Calculated properties

Crystal	Space group	Case	experimental value	Theory	Remark	Result
AgTaRb2Po4	C2	-	-	HSE06 hybrid DFT	-	theoretical Eg^dir 1.68 eV
Al4CoLa	Pmma	-	-	r2SCAN meta-GGA	-	G 66 GPa; E-modulus 158 GPa
AlBe2KF8	C2/m	-	-	HSE06 hybrid DFT	-	theoretical energy band gap 9.6 eV
Al4Ir2Mn	R-3m	-	-	r2SCAN meta-GGA	-	site magnetic moment (max.) 3.51 μ_B; μ0M 0.37 T; magnitude of the spin polarisation P at the Fermi energy 29 %; ferromagnetic stabilization energy relative to the lowest competing magnetic order 9.9 meV per magnetic atom
NbO2	P63/mmc	NM calculation	NbO2 (I41/a): volume = 11.68 Å³/atom (diffraction)	r2SCAN meta-GGA	-	atomic volume 13 Å^3/atom
Cs2TiSiO5	C2/m	-	-	r2SCAN meta-GGA	-	mass density 3.84 g cm⁻³; E_hull (compound itself excluded from the hull) 38 meV per atom; cohesive energy (E_coh) 5.55 eV per atom
HfTe	R-3m	-	-	r2SCAN+rVV10	-	theoretical energy band gap 0.0 eV
Rb2TeS2	C2/c	-	-	r2SCAN+rVV10	-	total magnetic moment per atom 0.0 Bohr magnetons per atom
AuLi3C4	R32	-	-	r2SCAN meta-GGA	-	ΔEf 0.1 eV per atom
OsPtBa2N2	P-3m1	-	-	HSE06 hybrid DFT	-	theoretical energy band gap 1.7 eV
CsCl-type TlBr	Pm-3m	-	density = 7.56 g/cm³ (cubic, 298 K), cohesive energy = 2.4 eV per atom	r2SCAN meta-GGA	-	mass density 7.39 g cm⁻³; E_hull (compound itself excluded from the hull) -179 meV per atom; cohesive energy (E_coh) 2.68 eV per atom
Sc2TaCu2P4	P-3m1	-	-	r2SCAN meta-GGA	-	mass density 5.86 g cm⁻³; cohesive energy (E_coh) 5.11 eV per atom; density of states at the Fermi level 0.30 per eV per atom
PbInBaH	P3m1	-	-	HSE06 hybrid DFT	-	ΔEf -0.5 eV per atom
RuScMg2O6	R3	-	-	r2SCAN meta-GGA	-	atomic volume 11 Å^3/atom
Ni2Rb3O4	Cmcm	-	-	r2SCAN meta-GGA	-	total magnetic moment per atom 0.1 Bohr magnetons per atom
LiAl2BrCl6	Cc	-	-	r2SCAN+rVV10	-	atomic volume 29 Å^3/atom
FeRe2B2	Immm	NM calculation	-	r2SCAN meta-GGA	-	mass density 15.21 g cm⁻³; cohesive energy (E_coh) 6.60 eV per atom; density of states at the Fermi level 0.68 per eV per atom
MnMgNa3O5	Cm	-	-	r2SCAN meta-GGA	-	ΔEf -1.9 eV per atom
NiGeB2O6	R-3	-	-	r2SCAN+U	the magnetic order is undecided	total magnetic moment per atom 0.2 Bohr magnetons per atom
RuCrFe2O6	R3	-	-	r2SCAN+U	-	theoretical Eg^dir 0.54 eV
HfOS	P4/nmm	-	-	r2SCAN meta-GGA	-	theoretical Eg^dir 1.51 eV
VH2P3O10	P21/c	-	-	r2SCAN+U	the magnetic order is undecided	site magnetic moment (max.) 1.54 μ_B; μ0M 0.12 T
NOCl2	P21	-	-	r2SCAN+D4	-	mass density 1.90 g cm⁻³
IrRhTe4	P-3m1	-	-	r2SCAN meta-GGA	-	ΔEf -0.4 eV per atom